{"compound": "orthorhombic KClO₄", "method": "r2SCANh", "electronic permittivity": 2.16}
{"compound": "MnNb2O6", "space_group": "Pbcn", "method": "PBE0", "electronic permittivity": 4.70}
{"compound": "NaI", "space_group": "Fm-3m", "method": "BLYP", "electronic permittivity": 3.16, "experiment": "electronic permittivity 2.91 (NaCl structure, square of refractive index)"}
{"compound": "Sm-211 (BaSm₂CuO₅)", "method": "BLYP", "electronic permittivity": 6.34}
{"compound": "KTaO₃", "space_group": "Pm-3m", "method": "r2SCAN0", "electronic permittivity": 4.28, "experiment": "electronic permittivity 4.592"}
{"compound": "cubic double perovskite Sr₂AlNbO₆", "method": "r2SCAN+D3", "electronic permittivity": 4.24}
{"compound": "ilmenite CoTiO₃", "method": "PBE+U", "electronic permittivity": 6.23, "experiment": "electronic permittivity 4.08 (ilmenite, single crystal, along c, 300 K, far-infrared reflectivity fit)"}
{"compound": "rock-salt CaS", "space_group": "Fm-3m", "method": "HSEsol", "electronic permittivity": 4.56}
{"compound": "HgIn₂Te₄", "space_group": "I-42m", "method": "r2SCAN", "electronic permittivity": 9.58, "experiment": "electronic permittivity 8.57 (defect stannite, single crystal, in the basal plane, 300 K, infrared reflectivity)"}
{"compound": "BaTi₅O₁₁", "space_group": "P2₁/c", "method": "r2SCANh", "electronic permittivity": 5.07}
{"compound": "zincospiroffite (Zn₂Te₃O₈)", "method": "r2SCANh", "electronic permittivity": 3.86}
{"compound": "3C-SiC", "space_group": "F-43m", "method": "r2SCANh", "electronic permittivity": 6.28, "experiment": "electronic permittivity 6.52 (3C, index squared extrapolated to zero photon energy, refractive index extrapolation)"}